Computed values

| Formula | Space group | System | measured | Method | Remark | Result |
|---|---|---|---|---|---|---|
| ordered Sc₀.₅In₀.₅N | R3̄m, no. 166 | - | - | SevenNet-0 (machine-learned potential) | without LO-TO splitting | maximum zone-center phonon frequency (no LO-TO splitting) 532 cm⁻¹ |
| zinc blende ZnS | F4̄3m, no. 216 | +3% shear strain between [110] and [001] | unstrained ZnS (F-43m): highest zone-centre phonon = 277.5 cm⁻¹ (16 K, Raman scattering) | Stillinger-Weber (force field) | without LO-TO splitting | maximum zone-center phonon frequency (no LO-TO splitting) 475 cm⁻¹ |
| ordered W₀.₂₅Mo₀.₇₅S₂ | Imm2, no. 44 | +3% biaxial strain in the (010) plane | - | PBE+D3(BJ) | - | hole effective mass (harmonic mean over directions) 0.596 m₀; E(ε) − E(0) 25.71 meV per atom; half-trace of the in-plane stress tensor (compression negative) 7.759 GPa |
| WTa₂Ge₂Si₄ | C2, no. 5 | - | - | MACE-MPA-0 (machine-learned potential) | - | average volume per atom 14.6 A^3/atom |
| ordered CdS₀.₁Se₀.₉ | Cm, no. 8 | - | - | optB88-vdW | - | me* 0.06 m₀ |
| ErV₆Sn₆ | Cmcm, no. 63 | - | - | PBE | - | average volume per atom 18.6 A^3/atom |
| PdAg₅Sn₂ | Pmm2, no. 25 | +1% biaxial strain in the (100) plane | - | MACE-MPA-0 (machine-learned potential) | - | average volume per atom 19.1 A^3/atom |
| TiMoSe₂Te₂ | Pm, no. 6 | - | - | revTPSS | - | theoretical band gap 0.00 eV |
| ZrGe₃O₈ | Pmmm, no. 47 | - | - | PBE | - | average volume per atom 10.7 A^3/atom |
| 1T-HfSe2 | P-3m1 | - | - | PBE+D3(BJ) | - | incompressibility 37 GPa |
| Zn3SSe2 | I-4m2 | - | - | PBEsol | - | lowest Γ-point phonon frequency excluding acoustic modes (imaginary reported as negative) 61.05 cm⁻¹ |
| ZnTe | F4̄3m, no. 216 | +2% biaxial strain in the (111) plane, other dimensions held | - | PBE | - | lowest Γ-point phonon frequency excluding acoustic modes (imaginary reported as negative) 155.3 cm⁻¹ |
| GeSi3C3Sn | Pm | at 7.5 GPa | - | LDA | - | a 5.558 Å; lattice parameter b 3.251 Å; c 5.769 Å; mass per unit volume 4.963 g cm⁻³; average nearest-neighbor distance ⟨dNN⟩ 1.942 Å; min. C–1NN distance 1.842 Å |
| Nb₄CN₃ | Cmmm, no. 65 | +3% shear strain between [001] and [100] | - | MACE-MPA-0 (machine-learned potential) | - | E(ε) − E(0) 2.105 meV per atom; tangential stress 2.898 GPa |
| ordered AlP₀.₅Sb₀.₅ | R3̄m, no. 166 | - | - | LDA | - | average volume per atom 18.9 A^3/atom |
| ScGe₂SbS₅ | - | 2D sheet, +1.5% biaxial strain in its plane | - | PBE | - | theoretical band gap 0.87 eV |
| VPd₃Ni₂SiGe₂ | Pm, no. 6 | - | - | revPBE | - | total magnetic moment per atom 0.19 μB/atom |
| GeSiO4 | P21 | on the lattice of SnSiO4 | - | PBEsol | - | average nearest-neighbor distance ⟨dNN⟩ 1.644 Å |
| Pb2SnTiO6 | Pmm2 | - | - | PBEsol | - | mass per unit volume 8.550 g cm⁻³; average nearest-neighbor distance ⟨dNN⟩ 2.045 Å; a 3.995 Å; lattice parameter b 7.928 Å; c 4.151 Å; average Sn-site bond length (6 nearest neighbors) 2.053 Å |
| TlCl | Cmcm, no. 63 | - | - | PBE | - | energy relative to the CsCl-type phase -29.82 meV per atom |
| B₃NPAs | Cm, no. 8 | - | - | PBEsol | - | average volume per atom 10.3 A^3/atom |
| HgBr2 | P42/nmc | -1% biaxial strain in the (001) plane | unstrained HgBr2 (Cmc21): band gap = 3.3 eV | GW (G0W0@PBE) | - | theoretical band gap 2.42 eV |
| W3O5Se4 | Amm2 | at 1.5 GPa | - | rev-vdW-DF2 | - | longest W–neighbour distance in the first coordination sphere 1.943 Å; ΔV/V -4.313 % |
| ZrSn₃S₈ | - | 2D sheet, +2.4% biaxial strain in its plane | - | rSCAN | - | theoretical band gap 1.17 eV |
| Hf2Mo3SiCN3 | Imm2 | - | - | PBE | - | average volume per atom 12.9 A^3/atom |
| Sc3Ge2N3O4 | I-4m2 | - | - | SevenNet-0 (machine-learned potential) | - | formation energy per atom -1.60 eV per atom |
| HfMoN₂ | P3̄m1, no. 164 | -1% biaxial strain in the (10-10) plane | - | MACE-MPA-0 (machine-learned potential) | - | E(ε) − E(0) 3.346 meV per atom; half-trace of the in-plane stress tensor (compression negative) -4.767 GPa |
| Ga₃Al₃As₅Sb | Cm, no. 8 | +1% biaxial strain in the (001) plane | - | MACE-MPA-0+D3(BJ) (machine-learned potential) | - | average volume per atom 24.0 A^3/atom |
| ScAs₂S₄I | P4/mmm, no. 123 | - | - | r2SCAN | - | average volume per atom 27.3 A^3/atom |
| Ta₂O₅ | Cmmm, no. 65 | +2% uniaxial strain along [010], other dimensions held | unstrained Ta2O5 (phase not stated): band gap = 4.1 eV (approximate value) | PBEsol | - | theoretical band gap 2.15 eV |
| MnCoTi₂O₆ | R3, no. 146 | - | - | SCAN | doubtful: it includes the strain energy of another functional's geometry | formation energy per atom -2.66 eV per atom |
| wurtzite CdSe | P63mc | - | band gap = 1.7 eV (bulk) | PBE | - | theoretical Eg^dir 0.534 eV |